First-principles data

SevenNet-0 (machine-learned potential) gives Hf$_6$WSi (hafnium tungsten silicide) (Pm-3, cubic) a bulk elastic modulus of 127 GPa. DFT-PBEsol predicts that WTa5Ti2 (P-4m2) has a bulk elastic modulus of 199 GPa. DFT-r2SCAN predicts that AlSnO$_3$ (aluminum tin oxide) (P-31m, trigonal) has a bulk elastic modulus of 117 GPa. r2SCAN+rVV10 predicts that PbSe (I4/mmm) has a bulk elastic modulus of 54 GPa. Measurements on PbSe (Fm-3m) find a bulk modulus of 50 GPa. DFT-PBEsol gives MgGe$_2$ (magnesium germanide) (R-3m, rhombohedral) a bulk elastic modulus of 56 GPa. MACE-MPA-0 (machine-learned potential) predicts that HfN (hafnium nitride) (F-43m, cubic) has a bulk elastic modulus of 176 GPa. In experiments on HfN (Fm-3m), the bulk modulus is 260 GPa. SevenNet-0 (machine-learned potential) gives Ag$_2$TiTe$_3$ (silver titanium telluride) (Cmc2$_1$, orthorhombic) a bulk elastic modulus of 37 GPa. MACE-MPA-0 (machine-learned potential) predicts that PbCrF$_6$ (lead chromium fluoride) (Fm-3m, cubic) has a bulk elastic modulus of 32 GPa. SevenNet-l3i5 (machine-learned potential) gives Al$_2$Au$_2$GeO$_6$ (C2/m, monoclinic) a bulk elastic modulus of 136 GPa. MACE-MPA-0 (machine-learned potential) predicts that PtCs$_2$Cl$_4$IBr (I4mm, tetragonal) has a bulk elastic modulus of 8 GPa. DFT-r2SCAN gives FeIr3 (Pm-3m) a bulk elastic modulus of 312 GPa. MACE-MPA-0 (machine-learned potential) predicts that TmAgTe2 (R-3m) has a bulk elastic modulus of 44 GPa. PET-OMAD-S+D3(BJ) (machine-learned potential) gives HfSeS4 (P2/m) a bulk elastic modulus of 46 GPa. DFT-PBEsol predicts that Ti2N2Se (P63/mmc) has a bulk elastic modulus of 166 GPa. SevenNet-l3i5 (machine-learned potential) predicts that LaZrNbO$_6$ (lanthanum zirconium niobium oxide) (P-31c, trigonal) (in the unit cell of LaTiNbO$_6$) has a bulk elastic modulus of 171 GPa. SevenNet-0 (machine-learned potential) gives SrGeCl$_6$ (Fm-3m, cubic) a bulk elastic modulus of 20 GPa. PET-OMat-S (machine-learned potential) gives VPSe (Immm, orthorhombic) a bulk elastic modulus of 119 GPa. MACE-MPA-0 (machine-learned potential) gives ordered SnS$_{0.25}$Te$_{0.75}$ (R3m, rhombohedral) a bulk elastic modulus of 28 GPa. DFT-PBEsol predicts that NbIrSi (niobium iridium silicide) (Pnma, orthorhombic) (in the unit cell of ZrIrSi) has a bulk elastic modulus of 184 GPa. MACE-MPA-0 (machine-learned potential) gives the Ta-In compound Ta$_2$In$_3$ (P4/m, tetragonal) a bulk elastic modulus of 125 GPa. BEEF-vdW predicts that the Cr-Sn compound Cr$_3$Sn (Pm-3n, cubic) has a bulk elastic modulus of 196 GPa. DFT-r2SCAN predicts that SrPtBr$_6$ (strontium platinum bromide) (R-3, rhombohedral) (in the unit cell of SrNiBr$_6$) has a bulk elastic modulus of 36 GPa. DFT-r2SCAN gives Mn$_2$LaSiGeC (P4mm, tetragonal) a bulk elastic modulus of 95 GPa. DFT-PBEsol predicts that the Sc-Ru-Co compound Sc$_4$RuCo (I422, tetragonal) (pressure: 4 GPa) has a bulk elastic modulus of 113 GPa.